Simulation summary

compound; symmetry; system; experiment; theory; calculated E_g (direct) [eV]
zinc-blende BP; -; uniaxially strained by -2.4% along [001], zero transverse strain; BP (F-43m): smallest direct gap 4.25 eV (film, photo- and electroreflectance); optB88-vdW; 3.297
InSbSe3; Cmc21; +3% uniaxial strain along [100], other dimensions held; unstrained InSbSe3 (Pnma): band gap 0.92 eV (optical measurement); evGW@r²SCAN; 1.369
RbIBr2; R-3m, No. 166; -; -; HSE06; 3.242
rock-salt MgSe; Fm-3m, No. 225; -4.5% strain applied along the [111] axis; unstrained MgSe (zinc blende, F-43m): band gap 4.05 eV (300 K); DD-r²SCANH; 4.109
scheelite SrWO4; I41/a, No. 88; -; -; SCAN0; 7.111
Al4PAs2Sb; I-42m; +1% uniaxial strain along [100]; -; DD-RSH-CAM; 1.776
ScMoN3; Pmc21, No. 26; -; -; r²SCANh; 2.375
CuPbAsO4; P-1, No. 2; (001) in-plane biaxial strain of -1.5%; -; HSE06; 3.455